{"formula": "ClInS", "sg": "P2₁/m", "xc": "vdW-DF3-opt2", "mean atomic volume [Å³ per atom]": 25}
{"formula": "IrO₄Os", "sg": "Cmmm", "xc": "DFT (r2SCAN)", "mean atomic volume [Å³ per atom]": 11}
{"formula": "AsNa", "sg": "P2₁/c", "xc": "DFT (r2SCAN)", "mean atomic volume [Å³ per atom]": 23}
{"formula": "CsCl-type LuPd", "sg": "Pm-3m", "xc": "DFT (PBEsol)", "mean atomic volume [Å³ per atom]": 19, "lab value": "volume = 19.91 Å³/atom (diffraction)"}
{"formula": "Br₃CdNdO", "sg": "R-3m", "xc": "r²SCAN+rVV10", "mean atomic volume [Å³ per atom]": 26}
{"formula": "Ti6VC", "sg": "R3m", "xc": "DFT (r2SCAN)", "mean atomic volume [Å³ per atom]": 15}
{"formula": "NaP₅Si₂", "sg": "C2/m", "xc": "r²SCAN+rVV10", "mean atomic volume [Å³ per atom]": 22}
{"formula": "As₂NiPdSr", "sg": "I4/mmm", "xc": "r²SCAN+rVV10", "mean atomic volume [Å³ per atom]": 18}
{"formula": "Ga₄P₄S₁₃Se₃", "sg": "P1", "xc": "HSE06+D3", "mean atomic volume [Å³ per atom]": 23}
{"formula": "MgO₃Zr", "sg": "R3c", "xc": "r²SCAN+rVV10", "mean atomic volume [Å³ per atom]": 11}
{"formula": "FLi", "sg": "P4₂/mnm", "xc": "r²SCAN+rVV10", "mean atomic volume [Å³ per atom]": 10, "lab value": "FLi (Fm-3m): volume = 8.17 Å³/atom (diffraction)"}
{"formula": "STl₂", "sg": "P6₃mc", "xc": "DFT (r2SCAN)", "mean atomic volume [Å³ per atom]": 32, "lab value": "STl2 (R3): volume = 28.91 Å³/atom (diffraction)"}